SnGe2SeTe2 (Imm2) (+2.4% biaxial strain in the (001) plane) was studied in MACE-MPA-0 (machine-learned potential), where its strain energy equals 7.443 meV/atom and its avg. in-plane stress (+ = tension) equals 1.720 GPa.
Within PBE, WMoN2 (P-3m1) (-3% uniaxial strain along [1-100]) is found to have a N(E) within ~0.2 eV of E_F of 0.464 states/eV per atom, an average v_F of 7.059 10⁵ m/s, a strain energy of 14.96 meV/atom and a stress along the uniaxial loading direction (positive for tension) of -15.93 GPa.
Within PBE, monoclinic ordered NiGe₀.₂₅Si₀.₇₅ (Pm) (-0.8% uniaxial strain along [001]) is found to have an average volume per atom of 12.6 A^3/atom.
Within r2SCAN, monoclinic Ni₃Pd₂Pt₃Si₄ (Pm) (remark: doubtful: it includes the strain energy of another functional's geometry) is found to have a formation energy per atom of -0.59 eV per atom.
Within PBEsol, rhombohedral ordered Sc₀.₈In₀.₂N (R3̄m) is found to have an effective mass of electrons of 0.36 mₑ.
Ba2ZrTiO6 (P4/mmm) (at 6 GPa) was studied in r2SCAN (remark: doubtful), where its harmonic mean of the directional hole effective masses equals 1.165 mₑ.
Within r2SCAN, Cu2Mn2AsSb (P4mm) (+2.4% uniaxial strain along [001]) (remark: not the ground state) is found to have a calculated band gap E_g of 0.00 eV.
Within PBEsol+D3(BJ), clinocervantite (SbO₂) (+1.6% uniaxial strain along [001]) (remark: doubtful) is found to have a harmonic mean of the directional hole effective masses of 2.478 mₑ.
Within PBEsol, CsCl-type CoSi (Pm-3m) (+3.6% biaxial strain in the (111) plane) is found to have a N(E) within ~0.2 eV of E_F of 0.868 states/eV per atom, an average v_F of 2.439 10⁵ m/s, a spin polarisation in the vicinity of the Fermi level of -56.82 %, a largest atomic spin magnetic moment of 0.529 μB, a strain energy of 26.09 meV/atom and an avg. in-plane stress (+ = tension) of 10.96 GPa.
orthorhombic SnTiSe₄ (Imma) (-0.75% biaxial strain in the (001) plane) was studied in PET-MAD-S 1.6 (machine-learned potential), where its strain energy equals 0.606 meV/atom and its avg. in-plane stress (+ = tension) equals -0.516 GPa.
Sc2InAlN4 (P4/mmm) (on the lattice of Sc2GaAlN4) was studied in PBEsol, where its C33 equals 479.2 GPa, its C44 equals 160.9 GPa, its Poisson's ratio (Hill) equals 0.243, its polycrystalline longitudinal elastic wave velocity v_l equals 9.294 km/s, its polycrystalline transverse sound velocity equals 5.415 km/s and its θ_D from elastic constants equals 824.5 K.
orthorhombic Ta₂S₅ (Pbam) was studied in RPBE, where its effective mass of electrons equals 0.40 mₑ.
Within r2SCAN, orthorhombic ordered PbGe₀.₅Si₀.₅O₄ (Cmm2) is found to have an average volume per atom of 11.0 A^3/atom.
rhombohedral Sb₂B₃N₅ (R3m) (+1% uniaxial strain along [0001]) was studied in SevenNet-l3i5 (machine-learned potential), where its strain energy equals 1.384 meV/atom and its stress along the uniaxial loading direction (positive for tension) equals 4.481 GPa.
GeSiSb2O (Cc) was studied in PBEsol, where its average volume per atom equals 23.7 A^3/atom.
Within MACE-MPA-0 (machine-learned potential), Rh2Sb (Fm-3m) is found to have an incompressibility of 147 GPa.
zinc blende HfC was studied in r2SCAN0, where its calculated band gap E_g equals 1.84 eV.
wurtzite AlP (P63mc) (+1% biaxial strain in the (0001) plane) was studied in GW (G0W0@PBE), where its calculated lowest direct bandgap equals 3.109 eV. Experimentally, unstrained AlP (zincblende, F-43m) has a smallest direct gap of 3.63 eV (4 K, optical).
Within B3PW91, trigonal Al₂InSb₃ (P3m1) is found to have a calculated band gap E_g of 1.78 eV.
Within SevenNet-l3i5 (machine-learned potential), cubic CoVSi (F4̄3m) is found to have a formation energy per atom of -0.43 eV per atom.
A free-standing 2D crystal of Nb₂PdTe₆ (+1.5% biaxial strain in its plane) was studied in LDA, where its N(E) within ~0.2 eV of E_F equals 0.338 states/eV per atom.
Within PBE, trigonal ordered Ga₀.₅Al₀.₅N (P3m1) (+2.4% biaxial strain in the (0001) plane, other dimensions held) is found to have a harmonic mean of the directional hole effective masses of 0.580 mₑ, a strain energy of 17.52 meV/atom and an avg. in-plane stress (+ = tension) of 10.07 GPa.
Within PET-OMat-S (machine-learned potential), trigonal MoZrHf₂N₄ (P3m1) is found to have an average volume per atom of 11.8 A^3/atom.
monoclinic SnCdCu₂O₄ (C2/m) (-3.6% biaxial strain in the (100) plane) was studied in PBE+D3, where its strain energy equals 19.42 meV/atom and its avg. in-plane stress (+ = tension) equals -6.325 GPa.
rhombohedral VCrO₃ (R32) (+2% biaxial strain in the (0001) plane) was studied in WC, where its largest atomic spin magnetic moment equals 2.251 μB.
Within PBE, hcp Ta is found to have an average volume per atom of 18.7 A^3/atom. In experiments on Ta (P-421m), the volume is 18.41 Å³/atom (diffraction).
Within PBE+D3(BJ), trigonal ordered VS₁.₅Te₀.₅ (P3m1) is found to have a N(E) within ~0.2 eV of E_F of 0.610 states/eV per atom, a spin polarisation in the vicinity of the Fermi level of -45.05 % and a largest atomic spin magnetic moment of 0.661 μB.
Within HSE06+D3(BJ), a free-standing 2D crystal of Al₂NCl is found to have a calculated band gap E_g of 3.42 eV.
Within MS2, cubic CuTa (Pm3̄m) (started as P4/mmm) (remark: doubtful: it includes the strain energy of another functional's geometry) is found to have a formation energy per atom of 0.17 eV per atom.
Within SevenNet-0 (machine-learned potential), monoclinic ZrGeSiO₆ (P2) is found to have a wavenumber of the lowest-lying optical phonon at the Brillouin zone centre (negative if imaginary) of -77.17 cm^-1.
A free-standing 2D crystal of BiSbSe₃ was studied in PBEsol, where its ionization potential (IP) equals 5.47 eV.
Ba2SrZr3O9 (P4/mmm) was studied in PBEsol, where its effective mass of electrons equals 0.49 mₑ.